orthorhombic CuZnBeSe3 (space group #20) by DFT-PBE -> volume 20.4 A^3/atom
orthorhombic LaWN3 (lanthanum tungsten nitride) (space group #33) by r2SCANh -> calculated band gap 1.51 eV [experimental value: LaWN3 (R3c): band gap = 1.2 eV (powder)]
TlSe-type thallium indium diselenide by DD-r2SCANH with spin-orbit coupling -> calculated band gap 1.34 eV [experimental value: band gap = 1.1 eV]
Ca4La3Au3 (space group P63mc) by DFT (r2SCAN) -> mass density 6.16 g/cm³, atomization energy per atom 3.58 eV/atom, DOS at EF 0.85 per eV per atom
LiNiPO4 (space group Cmcm) by hybrid DFT (HSE06) -> volume 9.6 A^3/atom [experimental value: LiNiPO4 (Pnma): volume = 9.81 Å³/atom (diffraction)]
NaMnCrO4 (space group Imma) by DFT-PBE -> magnetic moment per atom 0.00 μB/atom
orthorhombic ZnFeTiO4 (space group #74) by r2SCAN+U -> volume 11.0 A^3/atom
orthorhombic NaNO3 (sodium nitrate) (space group #37) by DFT (r2SCAN) -> mass density 1.47 g/cm³, atomization energy per atom 3.82 eV/atom [experimental value: NaNO3 (R-3c): cohesive energy = 1795.4 kJ/mol (298 K); NaNO3 (soda niter, R-3c): density = 2.261 g/cm³ (from X-ray cell)]
tetragonal Co2PtS3 (space group #115) by r2SCAN+rVV10 -> ΔEf -0.49 eV/atom
rhombohedral MgFeO3 (space group #146) by r2SCAN+U -> largest site-resolved magnetic moment 3.77 μB, magnetic polarization J 0.95 T, E(lowest non-FM order) − E(FM) 1.1 meV per magnetic atom
orthorhombic PBr3 (phosphorus tribromide) (space group #62) by r2SCAN+D4 -> volume 32.8 A^3/atom
hexagonal K2AlNbO5 (space group #187) by DFT-PBEsol -> mass density 3.34 g/cm³
rhombohedral RbCeSe2 (space group #166) by r2SCAN+rVV10 -> magnetic moment per atom 0.00 μB/atom
BaPdTe (space group P63/mmc) by DFT-PBE -> mass density 6.90 g/cm³, energy relative to the most stable decomposition products 6 meV/atom, atomization energy per atom 3.88 eV/atom, DOS at EF 0.01 per eV per atom
orthorhombic Mg2OTe (space group #33) by DFT-PBE -> magnetic moment per atom 0.00 μB/atom
orthorhombic CeIr3Si2 (space group #74) by DFT (r2SCAN) -> mass density 13.09 g/cm³, atomization energy per atom 6.80 eV/atom
Hf3TaFe8 (space group P3m1) by DFT (r2SCAN) -> largest site-resolved magnetic moment 2.57 μB, magnetic polarization J 1.04 T, magnitude of the spin polarisation of the Fermi-level density of states 16 %, E(lowest non-FM order) − E(FM) 46 meV per magnetic atom [experimental value: Hf3TaFe8 (P63/mmc): ordered moment = 1.02 μB (for Fe, 2 K, neutron powder diffraction)]
perovskite lanthanum vanadite (space group #62) by r2SCAN+rVV10 -> magnetic moment per atom 0.00 μB/atom
orthorhombic LuFeSi (space group #62) by DFT (r2SCAN) -> ΔEf -0.55 eV/atom
Ti5Ga4 (space group P63/mcm) by DFT-PBE -> magnetic moment per atom 0.00 μB/atom
tetragonal Cs2Cu2ZrTe4 (space group #132) by DFT-PBE -> calculated band gap 1.35 eV
tetragonal Ca5Ag3 (space group #140) by DFT (r2SCAN) -> volume 29.6 A^3/atom [experimental value: volume = 30.32 Å³/atom (diffraction)]
rhombohedral GdO2H (space group #166) by DFT-PBE -> magnetic moment per atom 0.00 μB/atom
cubic Na6BiH2Br (space group #225) by hybrid DFT (HSE06) -> calculated minimum direct band gap 1.93 eV
ScNbRu2 (space group Fm-3m) by DFT-PBE -> calculated band gap 0.00 eV
cubic GdPtSn (space group #216) by DFT (r2SCAN) -> mass density 10.58 g/cm³, energy relative to the most stable decomposition products 72 meV/atom, atomization energy per atom 5.38 eV/atom, DOS at EF 1.02 per eV per atom
monoclinic Hg2OI (space group #10) by r2SCAN+D4 -> mass density 8.50 g/cm³, energy relative to the most stable decomposition products 10 meV/atom
hexagonal KBaBi (space group #194) by r2SCAN+rVV10 -> shear modulus G 14 GPa, E-modulus 35 GPa
tetragonal VCr4ReAs2 (space group #115) by DFT-PBE -> bulk modulus K 234 GPa
tetragonal BaZrN2 (space group #129) by hybrid DFT (HSE06) -> calculated band gap 2.10 eV [experimental value: band gap = 1.97 eV (polycrystal, optical absorption edge)]
orthorhombic KCu2NbSe4 (space group #40) by hybrid DFT (HSE06) -> calculated band gap 2.22 eV
hexagonal LuCuGe (space group #194), spin polarization neglected by DFT (r2SCAN) -> shear modulus G 63 GPa, E-modulus 156 GPa